WC gives α′-Ag$_{3}$In [Pm$\bar{3}$m] a density of states within about 0.2 eV of the Fermi level of 0.296 states/eV per atom and a mean Fermi velocity of 12.21 10⁵ m/s.

PBEsol predicts that C11b Cr$_{2}$Al [I4/mmm] (under uniaxial strain of -1% in the [100] direction) (remark: without LO-TO splitting) has a highest zone-center phonon frequency of 399 cm-1.

B3PW91 predicts that MgCd2ZnSSe3 [Pm] has a computed smallest direct gap of 2.209 eV.

PBEsol predicts that BaCa2Y [P4/mmm] has an elastic constant C13 of 16.24 GPa, an elastic constant C33 of 20.39 GPa, an elastic constant C44 of 18.70 GPa, a Drude plasma energy (mean over directions) of 2.055 eV, a Drude plasma energy (in the basal plane) of 2.313 eV and a Drude plasma energy (along c) of 1.401 eV.

TM predicts that Ag$_{2}$MgI$_{4}$ [P$\bar{4}$2m] has a formation energy of -0.7 eV/atom.

r2SCAN+D3(BJ)-ATM gives dimagnesium silicate [P$\bar{3}$m1] (+3% (0001) biaxial strain, out-of-plane dimension fixed) (remark: without LO-TO splitting) a highest zone-center phonon frequency of 964 cm-1. Measurements on unstrained Mg2SiO4 (Fd-3m) find a highest zone-centre phonon of 834 cm⁻¹ (Raman).

PBEsol predicts that Cd$_{3}$HgS$_{4}$ [P$\bar{4}$3m] has a highest zone-centre vibration of the computed cell of 284.2 cm⁻¹ and an energy of mixing from CdS and HgS in the F-43m structure of 2.326 meV/atom.

PBEsol predicts that BeInAlTe$_{2}$Se$_{2}$ [C2] has a shear modulus (Hill average) of 22.36 GPa, a Young's modulus (Hill average) of 56.54 GPa, a highest zone-centre vibration of the computed cell of 479.5 cm⁻¹, an energy of mixing from BeInAlSe4 and BeInAlTe4 in the I-4 structure of 12.43 meV/atom, a Poisson's ratio (Hill average) of 0.264 and a longitudinal speed of sound in a polycrystal of 3.736 km/s.

HSE06 predicts that SnO [P213] has a volume of 18 Å³/atom. Experimentally, SnO (P4/nmm) has a volume of 17.48 Å³/atom (diffraction).

PBEsol predicts that In4GeS3 [I4/mmm] has a bulk modulus of 68 GPa.

r2SCAN predicts that Cd2Zn2S3Te [R3m] has a volume of 24 Å³/atom.

HSE06 predicts that HfAu$_{2}$Zn [P4/mmm] has a density of states within about 0.2 eV of the Fermi level of 0.492 states/eV per atom and a mean Fermi velocity of 6.877 10⁵ m/s.

MACE-MPA-0 (machine-learned potential) gives HfZr$_{3}$W$_{4}$N$_{4}$ [I4mm] a lowest optical phonon at the zone centre (negative if imaginary) of 97.49 cm⁻¹.

PBEsol gives K$_{2}$Na$_{2}$SSe [P4mm] an elastic constant C33 of 40.55 GPa, an elastic constant C44 of 12.33 GPa, a median energy of the optical transitions of 5.509 eV, a Poisson's ratio (Hill average) of 0.267, a longitudinal speed of sound in a polycrystal of 4.125 km/s and a transverse speed of sound in a polycrystal of 2.327 km/s.

PBEsol predicts that Mg3GeO [Pm-3m] has a lowest optical phonon at the zone centre (negative if imaginary) of 155.4 cm⁻¹.

PET-OMat-S (machine-learned potential) predicts that Nb$_{6}$Mn$_{4}$CoPd [I4/mmm] has a lowest optical phonon at the zone centre (negative if imaginary) of 68.15 cm⁻¹.